DFT results

Task: estimate the PBEsol result for SnNa₂As₂ (P-3m1, #164).
Answer: lowest Γ-point phonon frequency excluding acoustic modes (imaginary reported as negative) 90.69 1/cm

Task: estimate the PET-OMAD-S (machine-learned potential) result for W₂B (I4/mcm, #140) (-1.5% biaxial strain parallel to (110)).
Answer: atomic volume 11.9 Å³/atom
Measurements on unstrained W2B (I4/mcm) find a volume of 12.26 Å³/atom (diffraction).

Task: estimate the r2SCAN+D3(BJ)-ATM result for AgYCaS₃ (C2/m, #12) (remark: doubtful).
Answer: directionally averaged hole effective mass (harmonic mean) 0.485 m_e

Task: estimate the HSEsol result for MgAgSr₂ (Amm2, #38).
Answer: density of states N(E) averaged over approximately E_F ± 0.2 eV 0.651 states/eV per atom and ⟨v_F⟩ 4.896 10⁵ m/s